Computed values

ZrNb7 (P2/m), -0.75% biaxial strain in the (100) plane by DFT (PBEsol) (remark: doubtful) => energy relative to the unstrained cell 0.782 meV/atom
Cu4InGe (P-6m2) by DFT (PBE) => lattice constant a 4.369 Å, lattice constant c 5.379 Å, density 8.246 g/cm³, mean distance to the nearest neighbour 2.567 Å
HfZr3N4 (P-6m2), -0.75% biaxial strain in the (0001) plane by DFT (PBEsol) => volume 11.6 Å³ per atom
half-Heusler CoSbTi (#216), at 4 GPa by B3LYP => theoretical band gap 2.00 eV
PtCo2NiSi4 (Pm) by DFT (PBEsol) => mean distance from the Co site to its 10 nearest neighbours 2.507 Å
BiF4Li (#166) by PBE+D3 => energy of formation -2.59 eV per atom
Ag2CuSn (#31), +1.6% isotropic strain within the (100) plane by MACE-MPA-0 (machine-learned potential) => volume 18.0 Å³ per atom
Sc3GaN4 (P-3m1) by DFT (PBEsol) => volume 12.7 Å³ per atom
Al (Fm-3m), -1% uniaxial strain along [111] by DFT (PBE) => volume 16.4 Å³ per atom [experimental value: unstrained Al (Fm-3m): volume 16.60 Å³/atom (diffraction)]
MoS2Se2Sn (#160) by rev-vdW-DF2 => energy of formation -0.34 eV per atom
MgGeN2 (P3m1), +2% biaxial strain in the (0001) plane by HSE06 hybrid DFT => theoretical band gap 1.19 eV [experimental value: MgGeN2 (Pna21): band gap 4.28 eV (film, optical transmittance)]
As2BIn (#156) by r2SCAN meta-GGA => density of states within about 0.2 eV of the Fermi level 0.125 states/eV per atom
N2NbTa (#25), Pmm2 ordered phase, 33% dissimilar pairs by DFT (PBE) => energy of formation -1.17 eV per atom
AsLi6O8P (#195) by mBJ => hole mass (harmonic mean over directions) 2.323 m_e
CoNi2PtSi4 (#6), +1% [001] uniaxial strain by optB88-vdW => density of states within about 0.2 eV of the Fermi level 0.280 states/eV per atom
rhombohedral Sb (R-3m), +0.75% uniaxial strain along [0001] by PET-OMat-S (machine-learned potential) => volume 32.1 Å³ per atom [experimental value: unstrained Sb (R-3m): volume 29.99 Å³/atom (78 K, diffraction)]
AuCoInPd (#216), at 4 GPa by DFT (PBE) => net moment 0.39 μB per atom
Cu6IrRh (#187), at 12 GPa by DFT (PBEsol) => density of states within about 0.2 eV of the Fermi level 0.858 states/eV per atom
NaCl-type BrLi by DFT-LDA => volume 18.9 Å³ per atom [experimental value: volume 20.81 Å³/atom (diffraction)]
MoO4W, two-dimensional crystal by DFT (PBE) => electron affinity 5.45 eV
CsCl-type TaW by r2SCAN meta-GGA (remark: doubtful: it includes the strain energy of another functional's geometry) => energy relative to the Cmmm structure -39.83 meV/atom
HfZrS4 (P2/m), +2% biaxial strain in the (100) plane by WC (remark: doubtful) => mean electron mass 0.63 electron masses
Mg3SeTe2 (#156), (0001) biaxial strain, ε∥ = +1%, ε⊥ = 0 by DFT (PBEsol) => mean distance to the nearest neighbour 2.692 Å, shortest distance from Mg to its first shell of neighbours 2.580 Å, longest distance from Mg to its first shell of neighbours 2.799 Å
Be (P63/mmc), +1.6% biaxial strain in the (0001) plane by DFT (PBEsol) => volume 8.1 Å³ per atom [experimental value: unstrained Be (P63/mmc): volume 8.11 Å³/atom (diffraction)]